We ran HSE06 hybrid DFT on Ag3LaGa2O6 (C2/m) (-1% uniaxial strain along [100]) and found that its lattice constant a is 5.524 Å, its lattice constant b is 9.724 Å, its lattice constant c is 6.496 Å, its density is 6.916 g/cm³, its mean distance to the nearest neighbour is 2.065 Å and its shortest distance from Ag to its first shell of neighbours is 2.077 Å. As measured, SnClI (Pnma) has a = 8.42, b = 4.43, c = 10.04 Å (X-ray diffraction, on the paper's own axes). We ran r2SCAN+rVV10 on SnClI (Pnma) (uniaxially strained by -1% along [010]) and found that its lattice constant a is 8.553 Å, its lattice constant b is 4.340 Å, its lattice constant c is 10.21 Å, its density is 4.924 g/cm³, its mean distance to the nearest neighbour is 2.772 Å and its shortest distance from Sn to its first shell of neighbours is 2.622 Å. When W<sub>2</sub>Pd<sub>2</sub>AgAu (Imma) (pressure: 4 GPa) is calculated with r2SCAN meta-GGA, the lattice constant a is 3.902 Å, the lattice constant b is 3.904 Å, the lattice constant c is 24.68 Å, the density is 15.64 g/cm³, the mean distance to the nearest neighbour is 2.730 Å and the shortest distance from Au to its first shell of neighbours is 2.760 Å. We ran DFT (PBEsol) on CoIrPt<sub>2</sub>Cu<sub>2</sub> (C2/m) and found that its lattice constant a is 11.59 Å, its lattice constant b is 2.668 Å, its lattice constant c is 5.204 Å, its density is 16.15 g/cm³, its mean distance to the nearest neighbour is 2.595 Å and its β of the conventional cell is 101.0 °. Measurements on unstrained U2Ni2In (P4/mbm) find a = 7.374 Å (X-ray diffraction). When U<sub>2</sub>Ni<sub>2</sub>In (P4/mbm) ((001) plane strained biaxially by +0.8%) is calculated with DFT (PBEsol), the lattice constant a is 7.509 Å, the lattice constant c is 3.236 Å, the density is 12.89 g/cm³, the mean distance to the nearest neighbour is 2.746 Å, the shortest distance from U to its first shell of neighbours is 2.694 Å and the longest distance from U to its first shell of neighbours is 2.772 Å. We ran r2SCAN meta-GGA on Pd<sub>3</sub>In (Pm-3m) and found that its lattice constant a is 4.006 Å, its density is 11.21 g/cm³ and its mean distance to the nearest neighbour is 2.833 Å. When Ba<sub>3</sub>Ti<sub>2</sub>O<sub>7</sub> (Imm2) is calculated with r2SCAN meta-GGA, the lattice constant a is 4.002 Å, the lattice constant b is 21.30 Å, the lattice constant c is 4.037 Å, the density is 5.980 g/cm³, the mean distance to the nearest neighbour is 2.150 Å and the shortest distance from Ba to its first shell of neighbours is 2.742 Å. When La2RhPt3Sn4 (P-4m2) (at 2 GPa) is calculated with r2SCAN meta-GGA, the lattice constant a is 4.541 Å, the lattice constant c is 10.75 Å, the density is 10.80 g/cm³, the mean distance to the nearest neighbour is 2.798 Å, the shortest distance from Rh to its first shell of neighbours is 2.642 Å and the longest distance from Rh to its first shell of neighbours is 2.642 Å.